Simulation summary

trigonal BaHfSb2O8 (P-3m1, no. 164) was studied in SCAN, where its average volume per atom equals 17.6 A^3/atom. Sc4PtNi2Al (R-3m) was studied in HSE06 hybrid DFT, where its average volume per atom equals 17.3 A^3/atom. Within DFT (PBEsol), monoclinic La4GeAsTe2 (P2/m, no. 10) ((010) in-plane biaxial strain of +0.5%) is found to have an average volume per atom of 31.1 A^3/atom. Within HSE06 hybrid DFT, tetragonal CuZrP2 (P4/nmm, no. 129) (at p = 3 GPa) is found to have an average volume per atom of 14.7 A^3/atom. Within r2SCAN meta-GGA, Ru2Al3 (I4/mmm) (-0.75% uniaxial strain along [100]) is found to have an average volume per atom of 13.5 A^3/atom. Within vdW-DF3-opt1, Ti3Pd5 (P4/mmm) (at 15 GPa) is found to have an average volume per atom of 14.1 A^3/atom. Within r2SCAN meta-GGA, rock-salt CdO is found to have an average volume per atom of 13.2 A^3/atom. In experiments on CdO (Fm-3m), the volume is 12.95 Å³/atom (diffraction). orthorhombic Al3B4P5As2 (Imm2, no. 44) ((010) in-plane biaxial strain of -1.5%) was studied in PET-OMAD-S+D3(BJ) (machine-learned potential), where its average volume per atom equals 14.9 A^3/atom. orthorhombic ordered CdS0.25Se0.75 (Pmm2, no. 25) was studied in r2SCAN meta-GGA, where its average volume per atom equals 27.9 A^3/atom. Within DFT (PBEsol), monoclinic Ir8Ni3 (C2/m, no. 12) is found to have an average volume per atom of 13.1 A^3/atom. ScPt2Hg (P4/mmm) was studied in r2SCAN meta-GGA, where its average volume per atom equals 17.4 A^3/atom. Within DFT (PBEsol), monoclinic ordered InSn0.5Ge0.5Te2 (P2/m, no. 10) is found to have an average volume per atom of 28.8 A^3/atom. Within HSE06 hybrid DFT, Hg3ZnSTe3 (R3m) is found to have an average volume per atom of 31.2 A^3/atom. Within DFT (PBEsol), BaNiO2 (Cmcm) (+0.8% biaxial strain in the (100) plane) is found to have an average volume per atom of 15.4 A^3/atom. As measured, unstrained BaNiO2 (Cmcm) has a volume of 15.58 Å³/atom (diffraction). Within rVV10, tetragonal Sc2MnFeIr2Al2 (P-4m2, no. 115) is found to have an average volume per atom of 15.1 A^3/atom. tetragonal Mg2AuInS4 (I-42m, no. 121) ((001) in-plane biaxial strain of +1%) was studied in PET-MAD-S 1.6 (machine-learned potential), where its average volume per atom equals 23.5 A^3/atom. Within PET-OMat-S (machine-learned potential), monoclinic CoPSe (P21/c, no. 14) ((100) in-plane biaxial strain of +1.2%) is found to have an average volume per atom of 15.3 A^3/atom. Within PET-OMat-S (machine-learned potential), Rh2Ga2Sn (P-3m1) is found to have an average volume per atom of 17.6 A^3/atom. Hf2ZrNi4P4 (I-42m) was studied in DFT (PBEsol), where its average volume per atom equals 14.5 A^3/atom. CTe2 (Pa-3) was studied in rVV10, where its average volume per atom equals 22.0 A^3/atom. Within HSE06 hybrid DFT, cubic YbB12 (Fm-3m, no. 225) is found to have an average volume per atom of 8.0 A^3/atom. When it is measured, the volume is 7.98 Å³/atom (110 K, diffraction). Within DFT (PBEsol), monoclinic CrPt5 (Pm, no. 6) is found to have an average volume per atom of 14.7 A^3/atom. Within DFT (PBEsol), perovskite YRuO3 is found to have an average volume per atom of 11.2 A^3/atom. ZrTi2S (Cmcm) was studied in r2SCAN+SOC, where its average volume per atom equals 16.4 A^3/atom. Within r2SCAN meta-GGA, trigonal PtF3 (P321, no. 150) is found to have an average volume per atom of 16.1 A^3/atom. Within r2SCAN meta-GGA, tetragonal ZnIn2GeAs4 (I-42m, no. 121) is found to have an average volume per atom of 25.4 A^3/atom. Within r2SCAN meta-GGA, Ca2NiO4 (I4/mmm) (spins ferromagnetic) is found to have an average volume per atom of 11.4 A^3/atom. Ag2ZnSiSSe3 (Cm) was studied in DFT (PBEsol), where its average volume per atom equals 22.6 A^3/atom. Within PET-OMat-S (machine-learned potential), Ni3Cu2Zn3 (Immm) is found to have an average volume per atom of 12.0 A^3/atom. Within r2SCAN meta-GGA, Ta5Nb3 (P4/mmm) is found to have an average volume per atom of 18.1 A^3/atom. monoclinic La2NiPtO6 (P21/c, no. 14) (in the ferromagnetic phase) was studied in DFT (PBEsol), where its average volume per atom equals 12.2 A^3/atom. Within r2SCAN meta-GGA, tetragonal Ti2IrPtNi2Tl2 (P-4m2, no. 115) is found to have an average volume per atom of 15.7 A^3/atom.